Simulation summary

| formula | symmetry | system | functional | result | experimental value |
|---|---|---|---|---|---|
| SiO$_{2}$ | P2$_{1}$2$_{1}$2$_{1}$ | Ge at the Si position (site 1 of 2), substituted fraction x = 1/8 | DFT-PBEsol | computed widest gap near the Fermi level 5.097 eV; computed gap between filled and empty levels 5.097 eV | undoped SiO2 (phase not stated): band gap = 9.0 eV (indirect) |
| Si$_{2}$GeN$_{4}$ | P2$_{1}$/m | O at the N position (site 4 of 4), substituted fraction x = 1/16 | PBE0@PBE | computed widest gap near the Fermi level 2.559 eV; computed gap between filled and empty levels 2.150 eV; net spin moment of the cell 1 μB; largest spin moment on one atom 0.229 μB | - |
| Ba$_{2}$ZrTiO$_{6}$ | Fm$\bar{3}$m | N at the O position, 16.7% N doping | hybrid DFT (HSE06) | computed widest gap near the Fermi level 1.492 eV; computed gap between filled and empty levels 0.000 eV; net spin moment of the cell 1 μB; largest spin moment on one atom 0.630 μB | undoped Ba2ZrTiO6 (alloy, Pm-3m): band gap = 3.3 eV (diffuse reflectance) |
| W$_{2}$SSe$_{3}$ | P3m1 | neutral S monovacancy, 24-atom simulation cell | PBE+D3(BJ) | computed widest gap near the Fermi level 0.454 eV; computed gap between filled and empty levels 0.454 eV | - |
| anhydrite-type NaO$_{4}$Cl | - | neutral Cl monovacancy, 36-atom simulation cell | PBE0@PBE | computed widest gap near the Fermi level 2.252 eV; computed gap between filled and empty levels 2.123 eV; net spin moment of the cell 3 μB; largest spin moment on one atom 0.503 μB | - |
| 2H-WSe2 | P63/mmc | Br substituting for Se, under +1% of biaxial strain in the (0001) plane, 25% Br | LDA (VWN) | computed widest gap near the Fermi level 0.262 eV; computed gap between filled and empty levels 0.000 eV | undoped WSe2 (2H, P63/mmc): band gap = 1.2 eV |
| SiGe | Pm | neutral Si-on-Ge antisite (site 3 of 4), 32-atom simulation cell | hybrid DFT (HSE06) | computed widest gap near the Fermi level 0.952 eV; computed gap between filled and empty levels 0.952 eV | Si0.5Ge0.5 (alloy, amorphous): optical gap = 1.43 eV (film, hydrogenated a-Si,Ge:H, about 50 at.% Ge, magnetron sputtered, Tauc plot) |
| Zn$_{8}$S$_{7}$Se | Pm | Al at the Zn position (site 2 of 8), 12.5% Al doping | DFT (LDA) | computed widest gap near the Fermi level 1.448 eV; computed gap between filled and empty levels 0.000 eV | - |